HSE06 hybrid DFT predicts that ZnInAl₂As₃Se in R3m has a calculated energy band gap of 1.47 eV.
r²SCAN+D4 predicts that AsTe₂ in P2₁/c has a calculated energy band gap of 0.62 eV.
HSE06 hybrid DFT predicts that Zn₂In₃VO₉ in Cmcm has a calculated energy band gap of 3.60 eV.
r2SCAN meta-GGA gives ScV₃B₈ in P6/mmm a calculated energy band gap of 0.00 eV.
HSE06 hybrid DFT predicts that LaAlTeO₆ in P6̄c2 has a calculated energy band gap of 5.41 eV.
r²SCAN+rVV10 gives NaBi3S4 in Pm-3m a calculated energy band gap of 0.00 eV.
HSE06 hybrid DFT gives La3InPo6 in Cmc21 a calculated energy band gap of 1.09 eV.
HSE06 hybrid DFT gives Bi₂O₂S (bismuth oxysulfide) in Pnnm a calculated energy band gap of 1.60 eV.
r2SCAN meta-GGA predicts that MgSi(BO₃)₂ in R3̄ has a calculated energy band gap of 6.69 eV.
G0W0 with spin-orbit coupling gives HgIn₂Te₃Se in P1 a calculated energy band gap of 1.22 eV.
r2SCAN meta-GGA predicts that LiAlO₂ (lithium aluminum oxide) in I4̄2d has a calculated energy band gap of 5.91 eV.
HSE06 hybrid DFT predicts that ordered Mg₀.₅Cd₀.₅I₂ in P3̄m1 has a calculated energy band gap of 3.40 eV.
HSE06 hybrid DFT gives orthorhombic bismuth(III) sulfide a calculated energy band gap of 1.98 eV. Measurements on it find a band gap of 1.3 eV (direct).
r²SCAN+rVV10 predicts that Tl₂CaTe₂ in R3̄m has a calculated energy band gap of 0.88 eV.
HSE06 hybrid DFT gives ordered IrSb₂.₂₅As₀.₇₅ in R3 a calculated energy band gap of 0.64 eV.
HSE06 hybrid DFT gives Si₂As in R3̄m a calculated energy band gap of 0.75 eV.
HSE06 hybrid DFT predicts that CuIn4Se6 in P1 has a calculated energy band gap of 1.62 eV.
HSE06 hybrid DFT predicts that Cd₂GaSbS₂ in Cmc2₁ has a calculated energy band gap of 1.70 eV.
r²SCAN+rVV10 predicts that Bi₄Sb₂O₉ in Aem2 has a calculated energy band gap of 1.85 eV.
HSE06 hybrid DFT gives EuTa2O6 in Pnma a calculated energy band gap of 0.92 eV.
HSE06 hybrid DFT predicts that SmB3O6 in Pca21 (remark: 4f levels left out) has a calculated energy band gap of 7.23 eV.
HSE06 hybrid DFT predicts that ZnGaGeN3 in C2221 has a calculated energy band gap of 2.89 eV. Measurements on ZnGaGeN3 (alloy, P63mc) find a band gap of 3.03 eV (diffuse reflectance).
r2SCAN meta-GGA gives Mg₂Ti₉Co₂I₅ in P4̄m2 a calculated energy band gap of 0.00 eV.
r²SCAN+rVV10 gives ordered Sn₀.₅Ge₀.₅Se₀.₅S₀.₅ in P2₁/m a calculated energy band gap of 1.02 eV.
G0W0 with spin-orbit coupling predicts that Pt₂SiS₂ in Pbcn has a calculated energy band gap of 0.53 eV.
HSE06 hybrid DFT predicts that Ca9Sn3Si4O16I8 in P1 has a calculated energy band gap of 3.75 eV.
HSE06 hybrid DFT predicts that Y3InTe6 in Cmc21 has a calculated energy band gap of 1.37 eV.
HSE06 hybrid DFT gives CdZnInOF5 in Cmmm a calculated energy band gap of 3.20 eV.
HSE06 hybrid DFT predicts that delafossite copper indium oxide in R3̄m has a calculated energy band gap of 1.72 eV.
HSEsol gives SrTa2O6 in P-31m a calculated energy band gap of 6.07 eV. Experimentally, SrTa2O6 (Pnma) has a band gap of 4.4 eV (powder, diffuse-reflection absorption spectroscopy).
r2SCAN meta-GGA gives Cu₂V₂Te₃ in P6₃/mmc a calculated energy band gap of 1.02 eV.
r2SCAN meta-GGA predicts that CsPt₉AgSiSb₂ in Amm2 has a calculated energy band gap of 0.00 eV.